Computed values

At the revPBE level, BTaC2 in R3m (remark: doubtful: it includes the strain energy of another functional's geometry) shows an E_f of 0.51 eV atom⁻¹. According to PBEsol, HZO in Pc, no. 7 (under uniaxial strain of +2.4% in the [010] direction) (remark: doubtful) has a m_e* of 1.70 m0. According to LDA, GeSi3 in P-4m2 has a calculated energy band gap of 0.25 eV. According to PBE, GeO4Si in Cmmm, no. 65 (under 2 GPa) (remark: without LO-TO splitting) has a highest Γ-point phonon frequency of 856 cm^-1. According to r2SCAN, Cu6O7V2 in P21/c, no. 14 has a magnetization M of 0.13 μ_B/atom. According to MACE-MPA-0 (machine-learned potential), rock-salt ZrN in Fm-3m (-0.75% uniaxial strain along [001]) has a cell volume per atom of 12.2 Å^3/atom. When unstrained ZrN (Fm-3m) is measured, the volume is 11.99 Å³/atom (diffraction). According to PBEsol, In3Ga in Cmmm has a cell volume per atom of 23.7 Å^3/atom. According to PET-OMat-S (machine-learned potential), Ge3W5 in P63/mcm, no. 193 has a C44 of 47.69 GPa, a Poisson's ratio (Hill) of 0.374, a v_L (polycrystal) of 4.418 km/s, a transverse sound velocity v_t of the polycrystalline aggregate of 1.980 km/s and a Debye temperature from elastic wave velocities of 265.8 K. At the HSE06@PBE level, niobia in Pmmn, no. 59 (biaxial ε_∥ = +1.5%, (010) plane) shows a calculated minimum vertical band gap of 5.033 eV. In the lab, unstrained Nb2O5 (orthorhombic, Pbam) shows a band gap of 3.5 eV. According to LDA, lanthanum lutetium oxide in R-3c, no. 167 has a minimum optical phonon frequency ω_min at the Γ point (imaginary modes negative) of -122.7 cm^-1. At the AM05 level, spinel copper thiochromite (under 1.5 GPa) shows a magnetization M of 0.72 μ_B/atom. In experiments on CuCr2S4 (spinel, Fd-3m) at ambient pressure, the saturation moment per atom is 0.71 μB (approximate value). According to PBE, InGa3P3Sb in Pmm2 (+2.4% uniaxial strain along [100], other dimensions held) has a nearest-neighbor distance averaged over all atoms of 2.463 Å, a d_min(P–first shell) of 2.400 Å and a maximum distance from P to its first-shell neighbors of 2.594 Å. According to PBE+D3(BJ), antimony tritelluride in Pnma, no. 62 (+3% biaxial strain parallel to (100), zero out-of-plane strain) (remark: doubtful) has a m_e* of 0.22 m0. According to LDA, HgSSeZn in P3m1, no. 156 has a cell volume per atom of 23.1 Å^3/atom. At the PET-OMat-S (machine-learned potential) level, Al2NbNi4Ti in R-3m, no. 166 shows a cell volume per atom of 13.1 Å^3/atom. According to PBEsol, indium(III) nitride in P63/mmc, no. 194 has an E_f of 0.33 eV atom⁻¹. In the lab, InN (P63mc) shows a formation enthalpy of -4.8 kcal/mol, or -0.104 eV/atom (298 K). At the PET-OMAD-S+D3(BJ) (machine-learned potential) level, AlGaIn2O6 in R3, no. 146 (biaxial ε_∥ = +1.6%, (0001) plane) shows a cell volume per atom of 10.9 Å^3/atom. According to HSE06@PBE, Mg2O3Zn in P-3m1, no. 164 (under uniaxial strain of -0.8% in the [1-100] direction) has a calculated minimum vertical band gap of 5.126 eV. According to PBE, NiPtSi in F-43m, no. 216 has a Fermi-level density of states of 0.616 states/eV per atom and a mean magnitude of the group velocity on the Fermi surface of 6.657 10⁵ m/s. According to PBE, AlAsIn2N2 in Pm, no. 6 has an electronic density of states near the Fermi level (within about 0.4 eV) of 0.113 states/eV per atom. At the PBE level, WZ gallium(III) arsenide (under 0.5 GPa) shows a calculated minimum vertical band gap of 0.203 eV. In the lab, GaAs (cubic, F-43m) at ambient pressure shows a band gap of 1.4 eV (298 K). According to PBE+D3(BJ), tantalum diselenide in P63/mmc, no. 194 has a (ρλ)_c of 88.72 10⁻¹⁶ Ω m². According to HSE06@PBE, ClF4NPb4 in Cm, no. 8 (lattice fixed to that of Sn4NF4Cl) has a calculated minimum vertical band gap of 2.638 eV. At the PBEsol level, GeIn4O8 in C2/m, no. 12 shows a density ρ of 6.352 g cm⁻³, a nearest-neighbor distance averaged over all atoms of 2.009 Å, an a of 12.90 Å, a b of 3.236 Å, a cell parameter along the c axis of 10.19 Å and an angle between the a and c axes of the conventional cell of 125.8 deg. According to PBEsol, CrFeB4 in P-6m2 (+2% uniaxial strain along [1-100]) has a cell volume per atom of 7.8 Å^3/atom. At the MACE-MPA-0 (machine-learned potential) level, AlGaTi2 in P4/mmm, no. 123 (biaxial ε_∥ = +2.25%, (001) plane) shows a minimum optical phonon frequency ω_min at the Γ point (imaginary modes negative) of 144.1 cm^-1. At the PBEsol level, platinum monobismuthide in P63/mmc, no. 194 (lattice fixed to that of PtSn) shows an electronic density of states near the Fermi level (within about 0.2 eV) of 0.414 states/eV per atom and a mean magnitude of the group velocity on the Fermi surface of 9.417 10⁵ m/s. At the WC level, Ruddlesden-Popper strontium orthotitanate (under 4 GPa) shows a cell volume per atom of 13.1 Å^3/atom. Experiment gives Sr2TiO4 (I4/mmm) at ambient pressure a volume of 13.58 Å³/atom (diffraction). At the PBE+D3(BJ) level, Ga2In2SSe3 in P3m1, no. 156 (biaxial ε_∥ = -2.4%, (0001) plane) shows a hole effective mass m_h* harmonically averaged over directions of 0.422 m0, an energy difference ΔE with respect to the unstrained lattice of 9.660 meV/atom and a mean biaxial stress (tension positive) of -2.479 GPa. At the GW (G0W0@PBE) level, HfSSe in C2/m, no. 12 shows a calculated energy band gap of 1.08 eV. According to PBEsol, AuSn2 in Fm-3m, no. 225 (remark: doubtful) has a mean magnitude of the group velocity on the Fermi surface of 9.537 10⁵ m/s. According to PBE, Al2Co8NbTi in P3m1, no. 156 has a magnetization M of 0.40 μ_B/atom.